Computed values

Task: estimate the r2SCAN result for PdPtSn2 [P-3m1].
Answer: elastic Debye temperature θ_D 232.5 K

Task: estimate the PBEsol result for TiAgCu2 [I-4m2].
Answer: elastic Debye temperature θ_D 317.6 K

Task: estimate the PET-OMAD-S (machine-learned potential) result for zinc-blende lithium iodide.
Answer: elastic Debye temperature θ_D 82.03 K
Experiment gives LiI (Fm-3m) a Debye temperature of 200 K (from the low-temperature heat capacity).

Task: estimate the PBEsol result for TiS (titanium monosulfide) [P-6m2].
Answer: elastic Debye temperature θ_D 666.8 K

Q: What does PBEsol give for RhIrAl2 [P4/mmm]?
A: The elastic Debye temperature θ_D is 436.6 K.

Task: estimate the PET-OMat-S (machine-learned potential) result for MgPb3Se4 [Pm-3m].
Answer: elastic Debye temperature θ_D 208.2 K

Q: What does PBEsol give for WVC2 [P-6m2]?
A: The elastic Debye temperature θ_D is 674.0 K.

Q: What does r2SCAN give for SrMgSi [P-6m2]?
A: The elastic Debye temperature θ_D is 330.8 K.